C10H20MnO12 (P-1): theory against experiment

Volume: calculated: r2SCAN+U+rVV10 8.45 Å³/atom | measured: 8.99 Å³/atom (293 K, diffraction)